Q: What does PET-MAD-S 1.6 (machine-learned potential) give for Sc2BN3 [I4/mmm, #139]?
A: The ΔHf is -1.0 eV/atom.

Task: estimate the rSCAN result for SiGe [Pmma] (remark: without LO-TO splitting).
Answer: ω_max(Γ) 486 cm^-1
As measured, Si0.5Ge0.5 (diamond-type random alloy, Fd-3m) has a highest zone-centre phonon of 490 cm⁻¹ (film, 300 K, Raman scattering).

Q: What does MACE-MPA-0 (machine-learned potential) give for Sr3GeS [P3m1]?
A: The volume per atom is 37 Å³ per atom.

Q: What does PBEsol give for Ni3Sb2PCl [C2] (-3% uniaxial strain along [001], other dimensions held)?
A: The average DOS within approximately ±0.4 eV of the Fermi level is 0.514 states/eV per atom, the strain energy per atom is 5.723 meV/atom and the axial stress under uniaxial loading (tensile positive) is -3.863 GPa.

Task: estimate the r2SCAN result for Cr3Te [Fm-3m, #225] (remark: doubtful).
Answer: Fermi velocity averaged over the Fermi surface 2.756 10⁵ m/s

Task: estimate the PBE result for PtNi4CuAl6 [Pm] (+0.5% uniaxial strain along [010]).
Answer: average DOS within approximately ±0.4 eV of the Fermi level 0.328 states/eV per atom

Task: estimate the SevenNet-l3i5+D3(BJ) (machine-learned potential) result for stishovite (silica) (at 3 GPa).
Answer: volume per atom 8 Å³ per atom
Measurements on SiO2 (P42/mnm) at ambient pressure find a volume of 7.79 Å³/atom (diffraction).

Q: What does PBEsol give for Sc3AlN4 [C2/m, #12]?
A: The θD^el is 907.9 K.

Task: estimate the r2SCAN result for V3Te4 [C2/m].
Answer: average DOS within approximately ±0.2 eV of the Fermi level 0.503 states/eV per atom, DOS spin polarization near EF 20.72 % and largest on-site spin moment 2.212 μB

Q: What does r2SCAN give for beta-Si3N4 [P63/m] (+1.2% uniaxial strain along [1-100])?
A: The volume per atom is 10 Å³ per atom.
In the lab, unstrained Si3N4 (P63/m) shows a volume of 10.42 Å³/atom (diffraction).

Task: estimate the PBEsol result for Li3VO4 [Pmn21] (+1.5% biaxial strain in the (001) plane, other dimensions held) (remark: without LO-TO splitting).
Answer: ω_max(Γ) 835 cm^-1
As measured, unstrained Li3VO4 (Pmn21) has a highest zone-centre phonon of 884 cm⁻¹ (powder, infrared absorption).

Task: estimate the PET-MAD-S 1.6 (machine-learned potential) result for La2Pd3IrGa4 [P4mm, #99].
Answer: polycrystalline shear modulus in the Voigt-Reuss-Hill approximation 16.06 GPa, isotropic Young's modulus in the Voigt–Reuss–Hill (VRH) scheme 45.81 GPa, single-crystal elastic constant C11 137.2 GPa, single-crystal elastic constant C12 64.10 GPa, single-crystal elastic constant C13 99.39 GPa and single-crystal elastic constant C33 145.2 GPa

Q: What does PBE give for VNiSi [F-43m, #216]?
A: The ΔHf is -0.3 eV/atom.

Q: What does SevenNet-l3i5 (machine-learned potential) give for K4CdP2 [R-3m, #166]?
A: The volume per atom is 37 Å³ per atom.

Task: estimate the PET-OMat-S (machine-learned potential) result for HfTiNbWN4 [P2/m, #10].
Answer: min. optical phonon freq. at Γ (imag. as negative) -197.2 cm^-1

Q: What does PBE give for LuMn4Al8 [I4/mmm, #139]?
A: The average DOS within approximately ±0.4 eV of the Fermi level is 0.657 states/eV per atom.

Task: estimate the HSEsol result for cubic barium zirconate (+0.8% uniaxial strain along [111]).
Answer: computed energy band gap 4.6 eV
In the lab, unstrained BaZrO3 (Pm-3m) shows a band gap of 4.97 eV (powder, 295 K, diffuse reflectance).

Q: What does PBE give for MnCoNiGe [F-43m, #216]?
A: The magnetic moment is 1.2 Bohr magnetons per atom.
Measurements on MnCoNiGe (alloy, Fm-3m) find a saturation moment per atom of 1.025 μB (5 K, magnetisation isotherm to 50 kOe).

Q: What does PBE give for tantalum nitride (TaN) [P63/mmc, #194] (remark: without LO-TO splitting)?
A: The ω_max(Γ) is 657 cm^-1.

Task: estimate the SevenNet-l3i5+D3(BJ) (machine-learned potential) result for LiCaGaAs2 [P3m1, #156].
Answer: single-crystal elastic constant C44 25.17 GPa, ν_VRH 0.294, polycrystalline P-wave velocity 4.257 km s⁻¹, transverse wave speed cT in a polycrystalline solid 2.301 km s⁻¹ and θD^el 279.4 K

Q: What does GW (G0W0 from PBE) give for HfZr2O6 [P-3m1, #164]?
A: The computed Eg^dir is 5.055 eV.

Q: What does PBE0 give for CuAgAl2Se4 [I-4, #82] (+2% biaxial strain in the (001) plane)?
A: The computed Eg^dir is 2.804 eV.

Q: What does PBEsol give for GaAlO3 [R3c, #161] (+1.2% biaxial strain in the (0001) plane)?
A: The volume per atom is 9 Å³ per atom.

Q: What does r2SCAN give for Pb3GeSn2 [Imm2, #44] (+4.5% biaxial strain in the (010) plane, other dimensions held)?
A: The average DOS within approximately ±0.2 eV of the Fermi level is 0.214 states/eV per atom and the average in-plane stress (tensile positive) is 3.207 GPa.